First-principles data

- Al6CuRu2 in C2/m, #12, P = 10 GPa: AM05 calculated Eg 0.00 eV
- Co4Ir3Ru in Cm, #8: PBEsol mean distance between the iridium site and the 12 closest atoms 2.579 Å
- Co5Pd in P4/mmm, +3% biaxial strain in the (110) plane: PBEsol electronic DOS in a window of about ±0.2 eV centered on the Fermi energy 1.151 states/eV per atom, spin polarization P close to the Fermi level -73.32 %, largest single-site spin moment (m_max) 1.723 μB, ⟨σ∥⟩ (tension positive) 6.712 GPa
- Ba3OS2 in P-3m1, P3m1 order with 17% unlike pairs: PBEsol effective mass of electrons 0.44 mₑ
- U2Zr in P6/mmm, #191: HSE06 ΔEf 0.13 eV atom⁻¹
- Ti3Co2Au3 in P-62m: r2SCAN a-axis length 6.835 Å, cell parameter along the c axis 2.952 Å, calculated density 11.85 g cm⁻³, mean distance to the closest neighbouring atom 2.578 Å, shortest Co–neighbor distance in the first coordination shell 2.523 Å, longest Co bond length in the first coordination shell 2.952 Å
- As3CuSn2 in Cc, #9: SOGGA11 V/N 25.5 Å³/atom
- Bi3Hg4K in P4/mmm, #123, (001) biaxial strain, ε∥ = -4.5%, ε⊥ = 0: r2SCAN (remark: doubtful) electronic DOS in a window of about ±0.2 eV centered on the Fermi energy 0.357 states/eV per atom
- C20H12F2N4O4 in C2/c, #15, +1.5% (100) biaxial strain: MACE-MPA-0+D3(BJ) (machine-learned potential) (remark: doubtful: it relaxed to a cell whose proportions differ from the given one's by over 8%) elastic strain energy 0.313 meV per atom, ⟨σ∥⟩ (tension positive) 0.264 GPa
- C5H5NTe3 in P-1, at 1.5 GPa: HSE06+D3(BJ) calculated minimum direct band gap 0.788 eV
- MnTe in R-3m: SevenNet-l3i5 (machine-learned potential) V/N 23.8 Å³/atom [measured: MnTe (P63/mmc): volume = 26.62 Å³/atom (diffraction)]
- β-F2Kr, P = 2 GPa: HSE06+D3 calculated minimum direct band gap 5.311 eV, hole effective mass (harmonic mean over directions) 1.855 mₑ
- Ni7Ta in I4/mmm, #139: EAM (force field) lowest zone-centre optic mode frequency (negative when imaginary) 124.0 cm^-1
- C2Hf4N3W in I4mm, #107: r2SCAN electronic DOS in a window of about ±0.2 eV centered on the Fermi energy 0.329 states/eV per atom
- BrF2Na in R-3m, #166, -3.6% (0001) biaxial strain: r2SCAN V/N 17.0 Å³/atom
- ordered Ge0.5Si0.5O2 in Fdd2, #43, -1.5% strain applied along the [001] axis: r2SCAN0 calculated minimum direct band gap 7.613 eV
- O6Pt3Tc in Cmmm, #65, -1.5% (010) biaxial strain: vdW-DF3-opt1 electronic DOS in a window of about ±0.2 eV centered on the Fermi energy 0.498 states/eV per atom, elastic strain energy 5.534 meV per atom, ⟨σ∥⟩ (tension positive) -4.735 GPa
- NaMnAsO4 in I-4: MVS net spin moment 0.71 μB per atom
- ordered GeSe0.5Te0.5, sheet, εxx = +3%, other strain components zero, x ∥ shortest lattice vector: MS0 (remark: doubtful) ionization energy 4.57 eV
- C6H16CoN10O8 in P-1, #2, +3.6% (001) biaxial strain: r2SCAN+rVV10 largest single-site spin moment (m_max) 2.680 μB
- GeZr5 in P-62m, #189: PBEsol elastic stiffness coefficient c33 170.8 GPa, elastic stiffness coefficient c44 48.91 GPa, Voigt-Reuss-Hill Poisson ratio ν_VRH 0.334, longitudinal sound velocity vl (polycrystalline) 4.785 km/s, transverse elastic wave velocity in the polycrystal 2.387 km/s, Debye temperature derived from elastic moduli 289.4 K
- Sn4CGe3 in P3m1: LDA (remark: doubtful: it includes the strain energy of another functional's geometry) ΔEf 0.45 eV atom⁻¹
- LaTeO in Cmce: MS2 electronic DOS in a window of about ±0.4 eV centered on the Fermi energy 0.191 states/eV per atom
- KO3Ru in P21/c, #14, -0.5% (001) biaxial strain: HSE06 net spin moment 0.20 μB per atom